Calculated properties

formula  space group  case  method  remark  result  observed
ScGaN2  R-3m  -  DFT (PBEsol)  -  formation energy per atom -1.1 eV per atom  -
KMnAl10O17  R3m  -  PBE+U  -  largest on-site spin moment 4.130 μ_B  -
InBNAs  R3m  -  MACE-MPA-0 (machine-learned potential)  -  Hill shear modulus 23.96 GPa; Young's modulus (Voigt–Reuss–Hill average) 64.65 GPa; elastic modulus C11 115.5 GPa; elastic modulus C12 44.04 GPa; elastic modulus C13 45.96 GPa; elastic modulus C33 142.8 GPa  -
Hg5S3Se2  I-4m2  -  AM05  -  formation energy per atom -0.2 eV per atom  -
titanium carbide  P63/mmc  biaxial ε∥ = +1%, (10-10) plane  PET-OMat-S (machine-learned potential)  -  V/N 12 Å^3/atom  unstrained TiC (Fm-3m): volume = 10.13 Å³/atom (diffraction)
TaOS  Cmmm  -  SevenNet-0 (machine-learned potential)  -  min. optical phonon freq. at Γ (imag. as negative) 40.40 cm⁻¹  -
Sn5S3Se2  R-3m  -  WC  -  V/N 25 Å^3/atom  -
gallium selenide  -  2D slab  HSE06@PBE  -  calculated smallest direct gap 2.890 eV  -
CdPbO2  P4/nmm  -  HSEsol  -  calculated smallest direct gap 2.417 eV  -
platinum ditelluride  -  2D slab  DFT (r2SCAN)  without LO-TO splitting  ω_max(Γ) 182 cm⁻¹  -
Hf3Al3C5  P63/mmc  biaxial ε∥ = +1%, (0001) plane  DFT (PBE)  -  lattice constant a 3.362 Å; unit cell dimension c 27.35 Å; mass per unit volume 8.395 g/cm^3; ⟨dNN⟩ 2.144 Å; minimum first-shell coordination distance d_min of Hf 2.293 Å; longest Hf bond length in the first coordination shell 2.479 Å  -
Co6TiSiGe5  P6mm  +0.75% uniaxial deformation along [0001]  DFT (PBE)  -  calculated bandgap 0.0 eV  -